First-principles data

1. HgNa₄P₂ [R3̄m]: PET-OMAD-S (machine-learned potential) cell volume per atom 25.9 Å³ per atom; vs experiment: volume 26.32 Å³/atom (diffraction)
2. bismuth oxytelluride [I4/mmm], +0.5% uniaxial strain along [110]: PET-OMAD-S (machine-learned potential) cell volume per atom 19.9 Å³ per atom
3. CrSi2-type Al₂W: PBEsol cell volume per atom 15.1 Å³ per atom
4. SnPbTe₂ [P4/mmm], -0.75% biaxial strain in the (001) plane: PET-MAD-S 1.6 (machine-learned potential) cell volume per atom 33.4 Å³ per atom
5. Al₇PAs₂Sb₄ [R3m]: r²SCAN cell volume per atom 26.2 Å³ per atom
6. VHf₃O₈ [P4̄m2]: SevenNet-0 (machine-learned potential) cell volume per atom 10.9 Å³ per atom
7. InAu₃Ag [C2/c]: PBEsol cell volume per atom 17.7 Å³ per atom
8. Fe₂Nb [Fd3̄m]: PBEsol cell volume per atom 12.4 Å³ per atom